Calculated properties

Compound  Space group  System  Functional  Remark  Result  expt.
Cd2TiSnO6  R3  Sb dopant on a Cd site (SbCd) (site 1 of 2), substituted fraction x = 1/8  r²SCAN  -  a-axis length 5.432 Å; lattice parameter c 14.88 Å; average distance from the dopant site to its 6 nearest neighbors 2.296 Å; per-atom volume change ΔV/V_0 1.147 %  -
TlBS3  P2_1/c  -  r²SCAN  -  a-axis length 6.946 Å; lattice parameter b 11.91 Å; lattice parameter c 5.791 Å; β (conventional cell) 113.5 degrees  a = 6.874, b = 11.739, c = 5.775 Å (X-ray diffraction, on the paper's own axes)
MgCdZnO3  P2_1/m  Au dopant on a Cd site (AuCd), substituted fraction x = 1/4  r²SCAN  -  a-axis length 5.461 Å; lattice parameter b 3.106 Å; lattice parameter c 7.652 Å; average distance from the dopant site to its 6 nearest neighbors 2.373 Å; per-atom volume change ΔV/V_0 0.321 %  -
SnSSe  P-3m1  ε_biaxial = -0.8%, strain plane (0001) in the ordered-cell basis  PBE+D3(BJ)  -  a-axis length 3.725 Å; lattice parameter c 11.90 Å  unstrained SnSSe (CdI2 type (C6), P-3m1): a = 3.716 Å
In2ScAlAs4  P3m1  -  PBEsol  -  a-axis length 4.223 Å; lattice parameter c 13.84 Å; crystal density 4.672 g/cm3; mean nearest-neighbor separation 2.561 Å; minimum nearest-neighbour distance 2.473 Å  -
ordered Zn0.25Cd0.75Se  P-43m  -  r²SCAN  -  a-axis length 6.015 Å  -
VNbO4  I41md  W substituting for Nb, 25% W  r²SCAN  -  a-axis length 6.627 Å; lattice parameter c 5.998 Å; average distance from the dopant site to its 6 nearest neighbors 1.940 Å; per-atom volume change ΔV/V_0 -0.331 %  -
Pb3Si5  Pmm2  P dopant on a Si site (PSi) (site 2 of 5), substituted fraction x = 1/20  r²SCAN  -  a-axis length 3.929 Å; lattice parameter b 4.206 Å; lattice parameter c 13.10 Å; average distance from the dopant site to its 4 nearest neighbors 2.499 Å; per-atom volume change ΔV/V_0 0.776 %  -
ordered Ga0.4Al0.6Sb  Cm  Ge dopant on a Ga site (GeGa) (site 1 of 2), substituted fraction x = 1/6  r²SCAN  -  a-axis length 7.586 Å; lattice parameter b 4.378 Å; lattice parameter c 17.96 Å; average distance from the dopant site to its 4 nearest neighbors 2.729 Å; per-atom volume change ΔV/V_0 0.860 %  -
Cs3OBr  Pm-3m  -  PBE  -  a-axis length 5.889 Å; crystal density 4.022 g/cm3; mean nearest-neighbor separation 3.188 Å; average bond length from Cs to its 2 closest atoms 2.944 Å  -
SnSiGe2  R3m  -  PBE  -  a-axis length 4.179 Å; lattice parameter c 20.51 Å  -
Pt3Al  P4/mbm  Pd substituting for Pt (site 1 of 3), 1 in 24  PBEsol  -  a-axis length 5.439 Å; lattice parameter c 7.861 Å; average distance from the dopant site to its 12 nearest neighbors 2.722 Å; per-atom volume change ΔV/V_0 -0.105 %  -
In2GaP3  Imm2  Mg dopant on an In site (MgIn), substituted fraction x = 1/10  r²SCAN  -  a-axis length 4.036 Å; lattice parameter b 12.18 Å; lattice parameter c 5.783 Å; average distance from the dopant site to its 4 nearest neighbors 2.516 Å; per-atom volume change ΔV/V_0 -0.463 %  -
LaYAl2O6  R32  Zr dopant on an Y site (ZrY), substituted fraction x = 1/4  PBE  -  a-axis length 5.351 Å; lattice parameter c 13.03 Å; average distance from the dopant site to its 3 nearest neighbors 2.197 Å; per-atom volume change ΔV/V_0 -0.218 %  -
LuSH  P4/nmm  -  r²SCAN  -  a-axis length 3.636 Å; lattice parameter c 6.505 Å  -
rutile hafnia  -  -  PBEsol  -  a-axis length 4.840 Å; lattice parameter c 3.216 Å  -
Zn4ZrSb2As2  P4/mmm  S dopant on an As site (SAs) (4-fold site), with 25% sulfur  PBEsol  doubtful: the k-mesh, or the interpolation on it, may be too coarse  a-axis length 3.921 Å; lattice parameter c 12.63 Å; average distance from the dopant site to its 4 nearest neighbors 2.773 Å; per-atom volume change ΔV/V_0 -0.858 %  -
VTaC2  R-3m  -  PBEsol  -  a-axis length 3.055 Å; lattice parameter c 14.77 Å; crystal density 10.68 g/cm3; mean nearest-neighbor separation 2.134 Å; minimum nearest-neighbour distance 2.116 Å  -
molybdenum mononitride (MoN)  P6_3/mmc  C dopant on a N site (CN), substituted fraction x = 1/16  PBEsol  -  a-axis length 2.837 Å; lattice parameter c 11.30 Å; average distance from the dopant site to its 6 nearest neighbors 2.150 Å; per-atom volume change ΔV/V_0 0.192 %  -
WRuSi  P31m  As dopant on a Si site (AsSi) (3-fold site), substituted fraction x = 1/9  r²SCAN  -  a-axis length 6.160 Å; lattice parameter c 3.842 Å; average distance from the dopant site to its 3 nearest neighbors 2.350 Å; per-atom volume change ΔV/V_0 0.691 %  -
LiHg3  P6_3/mmc  Ag dopant on a Li site (AgLi), biaxial ε_∥ = +1.2% on (0001), doping level 1/6  PBEsol  -  a-axis length 6.318 Å; lattice parameter c 4.716 Å; average distance from the dopant site to its 12 nearest neighbors 3.071 Å; per-atom volume change ΔV/V_0 0.123 %  -
BaTl2  P6_3/mmc  -  PBEsol  -  a-axis length 5.244 Å; lattice parameter c 8.292 Å; crystal density 9.185 g/cm3; mean nearest-neighbor separation 3.236 Å; minimum nearest-neighbour distance 3.118 Å  -
PtRhNiAl3  P4mm  -  PBE  -  a-axis length 2.963 Å; lattice parameter c 9.208 Å; crystal density 8.991 g/cm3; mean nearest-neighbor separation 2.567 Å; average bond length from Pt to its 14 closest atoms 2.820 Å  -
MnP-type iron monophosphide  Pnma  Se dopant on a P site (SeP), biaxial ε_∥ = +4.5% on (001), doping level 1/16  PBEsol  -  a-axis length 5.328 Å; lattice parameter b 3.140 Å; lattice parameter c 5.571 Å; average distance from the dopant site to its 6 nearest neighbors 2.368 Å; per-atom volume change ΔV/V_0 0.469 %  -